First-principles data

CuSbSe (Pnma) | r2SCAN+rVV10 | incompressibility 61 GPa
Cu12PdO4(PO4)3 (Cm) | r2SCAN (remark: the magnetic order is undecided) | largest site-resolved magnetic moment 0.29 μ_B | magnetisation μ_0M 0.08 T | magnitude of the spin polarization at the Fermi level 67 % | min(E_non-FM) − E_FM 0.0 meV per magnetic atom
CoLa8BaSi6O26 (P3), interstitial copper (Cu_i) | r2SCAN+U | partial atomic volume of a single added Cu atom 20.0 Å^3 | Cu-induced change in net cell magnetic moment (one atom added) -1 μ_B
tetragonal InTe (I4/mcm), (321) surface | RPBE | E_surf 0.07 J/m²
C15 Ni2Ca | r2SCAN (remark: the magnetic order is undecided) | largest site-resolved magnetic moment 0.25 μ_B | magnetisation μ_0M 0.10 T | magnitude of the spin polarization at the Fermi level 16 % | min(E_non-FM) − E_FM 3 meV per magnetic atom
V5Ge (P-3c1) | r2SCAN | mean surface energy of the equilibrium morphology 2.54 J/m² | fraction of the Wulff shape covered by the predominant {hkl} family 38 % | flatness of the Wulff polyhedron 1 | Wulff shape elongation 1.1 | sphericity (Wulff construction) 0.96 | formation energy at a particle size of 5 nm -0.015 eV atom⁻¹
Be2MgN2 (P-3m1) | r2SCAN | crystallographic density D_x 3.09 g/cm3 | energy above the convex hull of competing phases -93 meV per atom | cohesive energy of the solid 4.99 eV atom⁻¹
SnZn12Mg3Te16 (I-4m2) | HSEsol | theoretical VBM–CBM gap 0.70 eV
Ga4CdRh5 (P4/mmm) | r2SCAN | formation energy per atom -0.66 eV atom⁻¹
Zr3ON (R3c), no spin | r2SCAN | crystallographic density D_x 7.00 g/cm3 | cohesive energy of the solid 6.89 eV atom⁻¹ | electronic density of states at the Fermi level N(E_F) 0.489 per eV per atom
HgMgNd (P-62m) | r2SCAN | volume per atom 26.1 Å³/atom
Sn7CdAg24 (Imm2) | r2SCAN | incompressibility 90 GPa
Ni15Si24Bi (P3m1) | r2SCAN | volume per atom 13.4 Å³/atom
NiCrP (Pnma) | r2SCAN | largest site-resolved magnetic moment 2.83 μ_B | magnetisation μ_0M 0.99 T | magnitude of the spin polarization at the Fermi level 75 % | min(E_non-FM) − E_FM 69 meV per magnetic atom [experimental value: saturation moment per atom 0.272 μB (polycrystal, 4.2 K, SQUID magnetometry)]
Mg2Si5N8 (P21) | HSE06 | theoretical direct band gap 4.02 eV
Au4CuMg3 (P4/mmm), (104) facet | r2SCAN | E_surf 0.99 J/m²
Zn12CdMg3S16 (I-43m) | r2SCAN | volume per atom 20.4 Å³/atom
Cu3Li (Cmmm) | r2SCAN | formation energy per atom 0.00 eV atom⁻¹
Al7CoGd8O24 (P-1) | HSE06 | volume per atom 10.3 Å³/atom
ScPS4 (P-1), (01-1) facet | r2SCAN+rVV10 | E_surf 0.17 J/m²
Sr3Ga2O6 (P21) | HSE06 | theoretical VBM–CBM gap 4.12 eV
MoTiN2 (P-6m2), (10-10) facet | r2SCAN | E_surf 2.53 J/m²
CuPd5Ba12 (C2/m) | r2SCAN+rVV10 | formation energy per atom -0.33 eV atom⁻¹
Rh5NbTi6 (Immm), compare: mixture | LDA | theoretical Kohn–Sham gap in the local-density approximation (LDA) 0.00 eV
SrGe(BO3)2 (R-3) | r2SCAN | formation energy per atom -2.59 eV atom⁻¹
Sn2InNa (P212121) | r2SCAN | magnetic moment 0.00 Bohr magnetons per atom
Mg2BiO4 (Fd-3m) | HSE06 | theoretical VBM–CBM gap 0.74 eV
Ti6Sn2N (P-3m1), no spin | r2SCAN | volume per atom 16.1 Å³/atom
CaSr3O4 (Pm-3m) | HSE06 | theoretical direct band gap 4.86 eV | theoretical SOC-corrected band gap 4.83 eV
Hf4DyO2N4 (Cmcm) | r2SCAN | formation energy per atom -2.21 eV atom⁻¹
Mo3In2O12 (Pbcn) | r2SCAN | formation energy per atom -2.04 eV atom⁻¹
V6SiC4 (Cmcm) | r2SCAN | crystallographic density D_x 5.67 g/cm3 | energy above the convex hull of competing phases 43 meV per atom | cohesive energy of the solid 6.36 eV atom⁻¹ | electronic density of states at the Fermi level N(E_F) 0.51 per eV per atom